formula  symmetry  case  theory  atomic volume [Å3/atom]  measured
AuPb4  Ccce  -  r2SCAN  29.1  -
InLiS  P4/mmm, no. 123  -  WC  21.4  -
Nb3Co4B7  Cmcm, no. 63  -  PBE  9.4  volume 9.40 Å³/atom (diffraction)
pyrochlore La2Ti2O7  Fd-3m  +0.5% uniaxial strain along [110]  PBEsol  12.6  unstrained La2Ti2O7 (P21): volume 12.65 Å³/atom (diffraction)
AlW3Mo4  P2  -  PET-MAD-S 1.6 (machine-learned potential)  15.7  -
GeSi3  R3m  -  Tersoff (force field)  20.6  -
nickel  Fd-3m, no. 227  -  PBE  11.5  Ni (Fm-3m): volume 10.94 Å³/atom (diffraction)
NaPb  R-3m, no. 166  -  r2SCAN  28.9  NaPb (I41/acd): volume 31.04 Å³/atom (diffraction)
beta-H2CdO2  -  -1.6% biaxial strain in the (0001) plane  PBE+D3(BJ)  9.8  unstrained H2CdO2 (Cm): volume 9.85 Å³/atom (diffraction)
Fe3Co2Ni  Cmmm, no. 65  -  PBEsol  10.9  -
HfMoN2  P-6m2, no. 187  at 9 GPa  LAK  10.9  -
cinnabar-phase cadmium(II) telluride  -  -  PBE  31.9  CdTe (F-43m): volume 34.01 Å³/atom (diffraction)
rhombohedral potassium metaniobate  -  -  PET-OMat-S+D3(BJ) (machine-learned potential)  13.3  KNbO3 (P4mm): volume 12.98 Å³/atom (diffraction)
Sr2ZrSnO6  I4/m, no. 87  -1.6% uniaxial strain along [001]  LDA  13.1  -
dihafnium nitride  P42/mnm, no. 136  at 16 GPa  r2SCAN  14.3  -
Fe2PBr  R-3m, no. 166  -  PET-OMat-S (machine-learned potential)  15.6  -
YAlN2  R-3m, no. 166  -  PET-OMat-S (machine-learned potential)  11.5  -
Mg2GeSiN4  P21  -  PBEsol  11.2  -
PtCu  Cmmm, no. 65  at 12 GPa  WC  13.0  -
In3BN4  Cmc21  -  PBE  12.7  -
zirconium(IV) silicate  F-43m, no. 216  -  r2SCAN  23.3  ZrSiO4 (I41/amd): volume 10.91 Å³/atom (diffraction)
Ba2SnTi3O9  P4/mmm, no. 123  -  PBEsol  12.3  -
MgIr2Al  Fm-3m, no. 225  -  PBEsol  13.8  -
Sn2SeTe  R-3m  at 6 GPa  PBE  27.0  -